Computed values

Task: estimate the LDA result for TiFe3O6 (No. 146) (+2% equibiaxial strain in (0001)).
Answer: average volume per atom 10 Å^3/atom

Q: What does HSE06@PBE give for zinc blende tin carbide?
A: The calculated band-gap energy is 1.5 eV.

Task: estimate the PBE result for In3Al2NSb4 (No. 160) (remark: doubtful: it includes the strain energy of another functional's geometry).
Answer: formation energy from the elements 0.1 eV/atom

Q: What does PBE give for rock-salt TiN (Fm-3m)?
A: The C44 is 163.2 GPa.
In experiments on TiN (Fm-3m), the C44 is 163 GPa (cubic).

Task: estimate the HSE06@PBE result for HfSnS4 (No. 164) (uniaxial strain ε = -1.6% along [11-20]).
Answer: calculated band-gap energy 1.8 eV

Q: What does rev-vdW-DF2 give for ScGe2SbTe5 (No. 156)?
A: The formation energy from the elements is -0.4 eV/atom.

Q: What does r2SCAN give for In2GaYN4 (No. 6) (uniaxial strain ε = +1% along [001])?
A: The average electron effective mass is 0.14 m0.

Q: What does revTPSS give for TiSiC2 (No. 186) (remark: doubtful: it includes the strain energy of another functional's geometry)?
A: The formation energy from the elements is -0.2 eV/atom.

Task: estimate the r2SCAN+rVV10 result for ZrCo6Ge6 (No. 191).
Answer: average DOS within approximately ±0.4 eV of the Fermi level 0.583 states/eV per atom

Q: What does r2SCAN give for β′-NbRu ([110]–[001] shear strain: +2.4%)?
A: The calculated band-gap energy is 0.0 eV.

Q: What does PW91 give for Ag4Bi (No. 68) (at 1.5 GPa)?
A: The calculated band-gap energy is 0.0 eV.

Task: estimate the PBEsol result for A15 Nb3Pt (No. 223) (at 4 GPa).
Answer: minimum optical phonon frequency ω_min at the Γ point (imaginary modes negative) 71.27 cm-1

Task: estimate the PBE result for GeF2 (Pnma) (remark: doubtful).
Answer: crystallographic density Dx 3.471 g/cm^3, lattice parameter a 6.885 Å, lattice parameter c 8.776 Å and mean Ge-site bond distance (CN = 7) 2.554 Å
As measured, GeF2 (orthorhombic, P212121) has a density of 3.64 g/cm³ (298 K).

Task: estimate the PBE result for tantalum pentoxide (Ta2O5) (No. 139).
Answer: average volume per atom 19 Å^3/atom
Measurements on Ta2O5 (Pmmm) find a volume of 12.73 Å³/atom (diffraction).

Task: estimate the HSE06@PBE result for Li2TaSbN4 (No. 12).
Answer: calculated band-gap energy 1.8 eV

Q: What does PET-OMat-S (machine-learned potential) give for FeGeSi (No. 65) (remark: without LO-TO splitting)?
A: The ω_max(Γ) is 400 cm-1.

Task: estimate the HSE06 result for lead scandium tantalate (Pb2ScTaO6) (No. 25).
Answer: calculated minimum direct energy gap 3.744 eV

Task: estimate the PBEsol result for Ga2SiO5 (Pnma).
Answer: calculated band-gap energy 2.9 eV

Task: estimate the B3PW91 result for WMoS4 (No. 187) (ε_biax = +3% in the (0001) plane, all other strains zero).
Answer: calculated band-gap energy 1.3 eV
Experiment gives unstrained WMoS4 (alloy, P63/mmc) a band gap of 1.4 eV (photoluminescence at ambient conditions).

Task: estimate the CHGNet 0.3.0 (machine-learned potential) result for ZrTiSi4 (Amm2) (at 4 GPa).
Answer: average volume per atom 15 Å^3/atom

Q: What does PET-OMat-S (machine-learned potential) give for Ga4NPSb2 (No. 160)?
A: The formation energy from the elements is 0.0 eV/atom.

Task: estimate the rigid-ion Morse (force field) result for Ba3Ti2SnO9 (No. 35) (uniaxial strain ε = -1.2% along [010]) (remark: doubtful).
Answer: E_strained − E_unstrained 1.469 meV atom⁻¹ and uniaxial stress (tension positive) -3.013 GPa

Q: What does PBEsol give for W2MoO9 (No. 65) (ε_biax = +3% in the (010) plane, all other strains zero)?
A: The half-trace of the in-plane stress tensor (compression negative) is 13.12 GPa.

Q: What does PBE give for KNbS3 (No. 160) (uniaxial strain ε = -1.5% along [0001])?
A: The E_strained − E_unstrained is 1.069 meV atom⁻¹ and the uniaxial stress (tension positive) is -0.811 GPa.